- orthorhombic Ba2SrNa in Pmmm: PET-MAD-S 1.6 (machine-learned potential) (remark: doubtful: it relaxed to a cell whose proportions differ from the given one's by over 8%) volume 54.9 Å³ per atom
- rhombohedral Au2SnGeBr6 in R-3: DFT (PBEsol) volume 29.6 Å³ per atom
- orthorhombic HfTa3Si2 in Fmm2: r2SCAN meta-GGA volume 16.5 Å³ per atom
- Hg2MgSeTe2 in Imm2, at 3 GPa: DFT (PBEsol) volume 29.9 Å³ per atom
- tetragonal Cs2NbOCl5 in I4mm: TM volume 28.6 Å³ per atom
- Ta2Si in I4/mcm, -2.4% biaxial strain in the (110) plane: DFT (PBEsol) volume 15.3 Å³ per atom
- rhombohedral SnSe2 in R-3m: rVV10 volume 27.7 Å³ per atom [expt.: SnSe2 (P-3m1): volume = 25.64 Å³/atom (diffraction)]
- trigonal Sn3PtS6Se2 in P3m1, -2.4% uniaxial strain along [11-20]: PET-OMat-S+D3(BJ) (machine-learned potential) volume 21.9 Å³ per atom
- orthorhombic ordered Ge0.5Sn0.5O2 in Pmmm: PET-MAD-S 1.6 (machine-learned potential) volume 10.8 Å³ per atom
- Rb3CuI2 in Immm, +1% biaxial strain in the (001) plane: DFT (PBEsol) volume 47.2 Å³ per atom
- orthorhombic Ti3SnO8 in Immm: MS-B86bl volume 11.1 Å³ per atom
- trigonal RhPd in P3m1: HSEsol+SOC volume 13.8 Å³ per atom
- Sc2PBi in P63/mmc, at 1.5 GPa: vdW-DF-cx volume 21.7 Å³ per atom
- zinc-blende AlAs in F-43m, -2% biaxial strain in the (111) plane: GFN1-xTB (tight binding) volume 21.1 Å³ per atom [expt.: unstrained AlAs (F-43m): volume = 22.67 Å³/atom (diffraction)]
- monoclinic La2YO3 in C2/m: r2SCAN meta-GGA volume 16.0 Å³ per atom
- rhombohedral Sb3As in R-3m: SevenNet-l3i5 (machine-learned potential) volume 30.1 Å³ per atom
- orthorhombic TaVGa2 in Amm2, +1.6% biaxial strain in the (001) plane: HSE06 hybrid DFT volume 15.6 Å³ per atom
- monoclinic Ba3Zn2Sb4 in C2/m: DFT (PBEsol) volume 32.2 Å³ per atom
- trigonal Pb2MgS2Se in P-3m1: OFR2 volume 23.8 Å³ per atom
- tetragonal Zr2Al in I4/mcm: MACE-MPA-0 (machine-learned potential) volume 20.9 Å³ per atom
- cubic Ba2CuSeO6 in Fm-3m: GAM volume 13.8 Å³ per atom
- hexagonal CrSe in P63/mmc: optB86b-vdW (remark: not the ground state) volume 17.8 Å³ per atom [expt.: volume = 17.97 Å³/atom (diffraction)]
- tetragonal perovskite PbTiO3, +1.5% biaxial strain in the (110) plane: r²SCANh volume 13.3 Å³ per atom [expt.: unstrained PbTiO3 (P4mm): volume = 12.68 Å³/atom (298 K, diffraction)]
- MnIr2 in Cmmm, +2.4% uniaxial strain along [010]: BEEF-vdW volume 14.2 Å³ per atom